ordered Mg0.5Hg0.25Cd0.25Te in P3m1, No. 156 / GGA-PBEsol / calculated Eg^dir: 0.563 eV
BaMgSeSO8 in R3, at 10 GPa / GGA-PBEsol / mean atomic volume: 11.5 Å^3/atom
Sr2AgAuO4 in C2/m, No. 12 / GGA-PBEsol (remark: doubtful: two programs disagree under PBEsol) / hole effective mass (harmonic mean over directions): 0.769 m₀
SrGe5Te6 in C2/m, No. 12, on the lattice of SrSn5Te6 / LAK / calculated VBM–CBM gap: 0.83 eV
Sr3IrO6 in Fm-3m, No. 225, on the lattice of Ba3IrO6 / HSE / net spin moment: 0.30 μB/atom
ordered Ba0.5Sr0.5SnCl6 in R-3m, No. 166 / r²SCAN / electron effective mass m*: 0.43 m₀
Ba4NiAgO8 in Cmmm, No. 65, +2% uniaxial strain along [100] / r²SCAN-L / N(E) within ~0.4 eV of EF: 0.777 states/eV per atom / spin polarization around the Fermi energy: -21.07 % / max. atomic spin moment ms: 0.219 μ_B
Ga2Se2Te in I41md, +1.5% biaxial strain in the (001) plane / SOGGA / calculated Eg^dir: 1.759 eV
ordered Zr0.5Ti0.5SnSe in P4mm, No. 99 / r²SCAN / density: 6.960 g cm⁻³ / mean nearest-neighbor separation: 2.778 Å / unit-cell edge length a: 3.936 Å / lattice parameter c: 8.232 Å / average Sn-site bond length (8 nearest neighbors): 2.911 Å
Cr2Al in P-3m1, No. 164, spins 120° spiral / LDA / mean atomic volume: 11.7 Å^3/atom
MnB2 in P6/mmm, No. 191 / GGA-PBEsol / N(E) within ~0.4 eV of EF: 0.272 states/eV per atom / max. atomic spin moment ms: 2.172 μ_B [expt.: ordered moment 2.6 μB (for Mn, 77 K)]
TiMo3 in Fm-3m, No. 225, at 5 GPa / GGA-PBEsol / elastic stiffness c44: 63.83 GPa / Poisson's ratio from the Hill-averaged bulk and shear moduli: 0.356 / polycrystalline P-wave velocity: 6.255 km/s / transverse acoustic velocity vT in polycrystalline form: 2.954 km/s / θD from elastic constants: 402.1 K
LaBi in P4/mmm, No. 123, at 6 GPa / r²SCAN / change in cell volume: -8.651 %
Pt3Si in C2/m, No. 12, +1.5% biaxial strain in the (001) plane / r²SCAN-L / N(E) within ~0.2 eV of EF: 0.215 states/eV per atom
Na2FeC5N6H4O3 in Pnnm, No. 58, -1% biaxial strain in the (001) plane / r²SCAN / lowest q = 0 optical phonon frequency ν_opt (minus sign if imaginary): 14.41 cm⁻¹
Ti4NbGa3 in I4/mmm, No. 139 / HSE (remark: doubtful: it includes the strain energy of another functional's geometry) / enthalpy of formation: -0.44 eV per atom
Tl3NbO4 in I-42m, No. 121 / BEEF-vdW / electron effective mass m*: 0.91 m₀
Ti2MnRh2AuGa2 in P-4m2, No. 115 / PET-OMat-S (machine-learned potential) / elastic stiffness c44: 89.92 GPa / Poisson's ratio from the Hill-averaged bulk and shear moduli: 0.363 / polycrystalline P-wave velocity: 4.916 km/s / transverse acoustic velocity vT in polycrystalline form: 2.280 km/s / θD from elastic constants: 313.5 K
CuSnO2 in Imma, No. 74 / r²SCAN+D3(BJ) (remark: not the ground state) / mean atomic volume: 16.5 Å^3/atom
Mg4Rh2PtAu in R-3m, No. 166 / PET-OMAD-S (machine-learned potential) / lowest q = 0 optical phonon frequency ν_opt (minus sign if imaginary): 76.44 cm⁻¹
CS14 in R-3m, at 2 GPa / rVV10 / electron effective mass m*: 0.46 m₀
ZrB2C in R-3m, No. 166 / HSE / calculated VBM–CBM gap: 0.00 eV
Cu3AsS4 in P-43m / HSE / calculated VBM–CBM gap: 0.00 eV [expt.: Cu3AsS4 (Pmn21): band gap 1.24 eV]
RuGe in C2/m, No. 12, on the lattice of CoGe / r²SCAN / calculated VBM–CBM gap: 0.00 eV [expt.: unstrained RuGe (B20 cubic, P213): band gap 0.15 eV (ceramic, electrical resistivity)]
Hg2MgSeTe2 in P3m1, No. 156 / GGA-PBEsol / incompressibility: 42 GPa
Rb2CoF4 in I4/mmm, No. 139, +1% uniaxial strain along [110] / PBEsol+DMFT / maximum PM-phase persistent d-shell moment: 2.931 μ_B / maximum equal-time d-shell moment: 2.943 μ_B
M-type LuTaO4 in C2/c, +0.5% biaxial strain in the (001) plane / GGA-PBEsol / hole effective mass (harmonic mean over directions): 1.797 m₀ / elastic strain energy: 0.376 meV per atom / mean biaxial stress (tension positive): 1.305 GPa
VPd3 in P63/mmc, No. 194, -0.75% biaxial strain in the (0001) plane / r²SCAN / net spin moment: 0.32 μB/atom
C10H12N2O8S2 in P-1, No. 2, -2% biaxial strain in the (001) plane / vdW-DF3-opt1 / calculated VBM–CBM gap: 3.27 eV
HfMoZr4N6 in Pm, No. 6, +1.2% uniaxial strain along [001] / r²SCAN / d_max from Zr to its first coordination shell: 2.367 Å / average transverse strain: -0.375 %
CdAl2GeO6 in P-3m1 / MACE-MPA-0+D3(BJ) (machine-learned potential) / enthalpy of formation: -2.23 eV per atom
FeRhPt in I4mm, +1.2% shear strain between [001] and [100] / r²SCAN (remark: not the ground state) / calculated VBM–CBM gap: 0.00 eV